TaI4 (Cmc21)
functional: r²SCAN+rVV10
average volume per atom: 36.4 A^3/atom

Mn2TeO6 (P-31c)
functional: r²SCAN+rVV10
net magnetic moment μ: 0.00 Bohr magnetons per atom

AgTl3Se2 (P21/c)
functional: r²SCAN+rVV10
net magnetic moment μ: 0.00 Bohr magnetons per atom

IrTbGe (Pnma)
functional: PBE
calculated density: 12.30 g/cm^3
formation energy ΔEcp relative to the most competing phases: -28 meV atom⁻¹
D(EF): 0.39 per eV per atom

Os2SbS3 (C2/m)
functional: r2SCAN
average volume per atom: 17.4 A^3/atom

AgPdCsAs2 (P21/m)
functional: r2SCAN
average volume per atom: 30.5 A^3/atom

hexagonal barium aluminate (P63)
functional: HSE06
average volume per atom: 14.9 A^3/atom
expt.: volume = 14.95 Å³/atom (diffraction)

LaCuP2 (I4/mmm)
functional: r2SCAN
net magnetic moment μ: 0.00 Bohr magnetons per atom

Ba2BiI (R-3m)
functional: PBE
average volume per atom: 48.0 A^3/atom

Ti3Li3As4 (P-3m1)
functional: r2SCAN
remark: the magnetic order is undecided
net magnetic moment μ: 0.09 Bohr magnetons per atom

FeAuF6 (R-3)
functional: r²SCAN+U
calculated density: 5.67 g/cm^3
formation energy ΔEcp relative to the most competing phases: 88 meV atom⁻¹

aluminum tantalate (F-43m)
functional: HSE06
theoretical energy gap: 6.44 eV

Na4Si2As2O3 (P321)
functional: PBE
formation enthalpy: -1.42 eV/atom

CuLiF4 (I41md)
functional: r2SCAN
average volume per atom: 10.1 A^3/atom

Sr3KGeCl3 (I4mm)
functional: HSEsol
theoretical direct band gap: 0.88 eV
calculated density: 3.28 g/cm^3
formation energy ΔEcp relative to the most competing phases: 74 meV atom⁻¹

CrK3F6 (Fm-3m)
functional: r²SCAN+U
average volume per atom: 16.6 A^3/atom

Pb2La2O7 (Imma)
functional: r2SCAN
r2SCAN-calculated ε_inf: 5.33

Tc2PbO6 (P4/mmm)
functional: r2SCAN
net magnetic moment μ: 0.00 Bohr magnetons per atom

RhZrMgLi (F-43m)
functional: r2SCAN
net magnetic moment μ: 0.00 Bohr magnetons per atom

V4NbC4 (I4/m)
functional: PBEsol
calculated density: 6.30 g/cm^3
D(EF): 0.72 per eV per atom

CuLa2KSe6 (C2/c)
functional: r2SCAN
net magnetic moment μ: 0.00 Bohr magnetons per atom

AlYSi (P-62m)
functional: r2SCAN
formation enthalpy: -0.59 eV/atom

Ti5CSb3 (P63/mcm)
functional: r2SCAN
calculated density: 6.76 g/cm^3
atomisation energy per atom: 4.96 eV/atom
D(EF): 0.84 per eV per atom

NbAlBe2N4 (I-4)
functional: r2SCAN
theoretical energy gap: 3.63 eV